Simulation summary

Task: estimate the r2SCAN meta-GGA result for Cu5Si2S (P-1).
Answer: V/N 14.0 A^3/atom

Task: estimate the r2SCAN meta-GGA result for hexagonal Sn4C (P6/m, hexagonal).
Answer: V/N 24.5 A^3/atom

Q: What does r2SCAN+rVV10 give for monoclinic Na2Si2O5·10H2O (C2, monoclinic) (without spin polarization)?
A: The V/N is 8.1 A^3/atom.

Task: estimate the r2SCAN meta-GGA result for trigonal Co2TiS4 (P-3m1, trigonal).
Answer: V/N 18.5 A^3/atom

Q: What does r2SCAN meta-GGA give for orthorhombic CrSi3 (Pnma, orthorhombic)?
A: The V/N is 13.0 A^3/atom.

Q: What does r2SCAN meta-GGA give for NaCaSb (Pnma)?
A: The V/N is 31.5 A^3/atom.

Q: What does r2SCAN+rVV10 give for monoclinic Pd2InSb3 (P2_1, monoclinic) (without spin polarization)?
A: The V/N is 22.9 A^3/atom.

Q: What does r2SCAN meta-GGA give for orthorhombic NbSnSb (Fmmm, orthorhombic)?
A: The V/N is 22.1 A^3/atom.

Q: What does r2SCAN+rVV10 give for monoclinic TiMoO4F2 (Pm, monoclinic)?
A: The V/N is 12.0 A^3/atom.

Task: estimate the r2SCAN+rVV10 result for orthorhombic ZrAsTe (Immm, orthorhombic).
Answer: V/N 23.8 A^3/atom

Task: estimate the r2SCAN meta-GGA result for rhombohedral BeFeS2 (R3m, rhombohedral).
Answer: V/N 16.6 A^3/atom

Q: What does r2SCAN+U give for monoclinic SrFeSi2O6 (C2/c, monoclinic)?
A: The V/N is 11.8 A^3/atom.

Q: What does r2SCAN+rVV10 give for trigonal Mg2Fe2Se5 (P-3m1, trigonal)?
A: The V/N is 22.7 A^3/atom.

Task: estimate the r2SCAN meta-GGA result for tetragonal TiCoPd2 (P4/mmm, tetragonal).
Answer: V/N 13.8 A^3/atom

Task: estimate the HSE06 hybrid DFT result for triclinic CuMn2(PO4)3 (P-1, triclinic).
Answer: V/N 11.7 A^3/atom

Task: estimate the r2SCAN+rVV10 result for orthorhombic TiO(CO3) (P2_12_12_1, orthorhombic).
Answer: V/N 10.7 A^3/atom

Q: What does r2SCAN+rVV10 give for tetragonal Bi4Te5 (P4/mmm, tetragonal)?
A: The V/N is 35.2 A^3/atom.

Task: estimate the r2SCAN meta-GGA result for tetragonal MnFe2Pd (P4/mmm, tetragonal).
Answer: V/N 13.3 A^3/atom

Task: estimate the r2SCAN meta-GGA result for La2Rh3C2 (Cm).
Answer: V/N 18.0 A^3/atom

Q: What does r2SCAN+rVV10 give for monoclinic Ni3CoV4Te8 (Pm, monoclinic)?
A: The V/N is 22.0 A^3/atom.

Task: estimate the r2SCAN+U result for monoclinic Fe2Ti8O19 (C2/m, monoclinic).
Answer: V/N 10.4 A^3/atom

Task: estimate the r2SCAN meta-GGA result for Al6C3N2 (R-3m).
Answer: V/N 10.8 A^3/atom
Measurements on Al6C3N2 (R-3m) find a volume of 11.08 Å³/atom (diffraction).

Task: estimate the r2SCAN+U result for α-copper(II) pyrovanadate.
Answer: V/N 12.8 A^3/atom
Experiment gives Cu2V2O7 (Fdd2) a volume of 12.67 Å³/atom (diffraction).

Task: estimate the r2SCAN meta-GGA result for K3DyF6 (P63/mmc).
Answer: V/N 21.6 A^3/atom

Task: estimate the r2SCAN meta-GGA result for GdGaO2 (P2/m).
Answer: V/N 16.8 A^3/atom

Task: estimate the r2SCAN meta-GGA result for orthorhombic Y12FeCo4Pb (Immm, orthorhombic).
Answer: V/N 25.1 A^3/atom

Q: What does r2SCAN meta-GGA give for tetragonal Th2SbN (P4/nmm, tetragonal)?
A: The V/N is 24.8 A^3/atom.

Task: estimate the r2SCAN+rVV10 result for monoclinic Au2RuTe3 (Cm, monoclinic).
Answer: V/N 22.6 A^3/atom

Task: estimate the r2SCAN meta-GGA result for hexagonal YPdSb (P6_3mc, hexagonal).
Answer: V/N 22.5 A^3/atom

Task: estimate the r2SCAN+rVV10 result for ZrWTe4 (Cm).
Answer: V/N 28.4 A^3/atom

Task: estimate the r2SCAN meta-GGA result for tetragonal Cu2SiO4 (I-42m, tetragonal).
Answer: V/N 11.4 A^3/atom

Q: What does r2SCAN meta-GGA give for orthorhombic aluminum orthovanadate (C222_1, orthorhombic) (without spin polarization)?
A: The V/N is 19.9 A^3/atom.